DFT results

When spinel-type C4HgK2N4 is calculated with PBEsol, the calculated electronic band gap is 5.82 eV.

When double perovskite AlNbO6Sr2 is calculated with HSE06, the calculated smallest direct band-gap energy Eg,dir is 4.61 eV.

When Ba2GdNbO6 (I4/m) is measured, the volume is 15.33 Å³/atom (diffraction). When Ba2GdNbO6 double perovskite (#87) is calculated with BLYP, the mean atomic volume is 16.1 Å³/atom.

Experiment gives BiB3O6 (C2) a band gap of 4.55 eV (single crystal). We ran PBE on α-BiB3O6 (C2) (remark: it relaxed far from the starting structure) and found that its calculated electronic band gap is 3.97 eV.

Measurements on AlMn2V (Fm-3m) find a saturation moment per atom of 0.455 μB (L2_1). When Heusler AlMn2V is calculated with BEEF-vdW, the magnetization M is 0.50 μ_B/atom.

We ran HSE06 on MgO5Te2 (#60) and found that its enthalpy of formation is -1.47 eV/atom.

Measurements on HgSe (F-43m) find a formation enthalpy of -10.4 kcal/mol (298 K). When zincblende HgSe is calculated with PBE0, the enthalpy of formation is -0.32 eV/atom.

In the lab, Cu2S3Sn (Cc) shows a = 6.66, b = 11.54, c = 6.66 Å (powder, XRD, on the paper's own axes). When Cu2S3Sn (#9) is calculated with HSE06, the a-axis lattice constant is 6.679 Å, the b lattice parameter is 11.583 Å, the length of lattice vector c is 6.696 Å and the β is 109.45 deg.

Experiment gives MnFe2O4 (Fd-3m) a formation enthalpy of -293.5 kcal/mol (spinel, 298 K, galvanic cell EMF). When spinel MnFe2O4 (Fd-3m) is calculated with HSEsol, the enthalpy of formation is -1.89 eV/atom.

When CaCl2-type CaBr2 (Pnnm) is calculated with PBE, the calculated electronic band gap is 4.57 eV.

We ran B3LYP on SrMg3SiN4 (I41/a) and found that its enthalpy of formation is -1.12 eV/atom.

When CdEuGeSe4 (#40) is calculated with optB86b-vdW (remark: in its own antiferromagnetic order), the magnetization M is 0.00 μ_B/atom.

When scheelite GeO4Zr is calculated with r2SCAN, the cohesive energy is 6.29 eV/atom.

When L12 Al3Sc (#221) is calculated with vdW-DF3-opt2, the mean atomic volume is 17.1 Å³/atom.

As measured, As2Ru (Pnnm) has an optical gap of 0.8 eV (powder, 295 K, approximate, diffuse reflectance). When anduoite (As2Ru) (geometry: r2SCAN) is calculated with mTASK, the calculated electronic band gap is 0.67 eV.

In the lab, LaRu4Sb12 (Im-3) shows a C11 of 167.6 GPa (single crystal, 77 K, ultrasound). When LaRu4Sb12 (Im-3) is calculated with PBE+D3, the isotropic modulus of rigidity is 52.9 GPa, the polycrystalline Young's modulus E is 136 GPa, the orientation-averaged Poisson's ratio is 0.285, the elastic constant C11 is 209 GPa, the elastic constant C12 is 53.9 GPa and the elastic constant C13 is 53.9 GPa.

In experiments on IKO3 (P1), the optical gap is 4.02 eV (single crystal, 298 K, optical absorption edge). When rhombohedral IKO3 is calculated with B3LYP, the calculated smallest direct band-gap energy Eg,dir is 4.40 eV.

In experiments on KTiO(AsO4) (Pna21), the size of the birefringence is 0.0863 (at 1064 nm). We ran r2SCAN on KTiO(AsO4) (Pna21) (remark: of the electrons alone, at long wavelengths) and found that its refr. index is 1.87 and its birefringence is 0.113.

Experimentally, MnNi2Sn (Fm-3m) has a saturation moment per atom of 1.012 μB (saturation magnetisation). We ran RPBE on Heusler MnNi2Sn and found that its magnetization M is 1.05 μ_B/atom.

We ran BEEF-vdW on Ca4GdO(BO3)3 (Cm) and found that its elastic constant C33 is 148 GPa, its elastic constant C44 is 29.7 GPa and its elastic constant C66 is 49.2 GPa.

As measured, Si3U (Pm-3m) has a formation enthalpy of -128.9 kJ/mol (tellurium reaction calorimetry). When Si3U (#221) is calculated with PET-OMATPES (a learned potential that was trained on r²SCAN), at its own relaxed structure and not DFT's, the enthalpy of formation is -0.28 eV/atom.

Experiment gives Rh (Fm-3m) a = 3.804 Å (cF4). When Rh (#225) is calculated with optB86b-vdW, the a-axis lattice constant is 3.806 Å.

When O8Te3Zn2 (#15) is calculated with PBE+D3 (remark: of the electrons alone, at long wavelengths), the refr. index is 2.12 and the birefringence is 0.286.

We ran LDA on C15 Cr2Zr (#227) and found that its spin moment at the Cr site is 0.00 μ_B.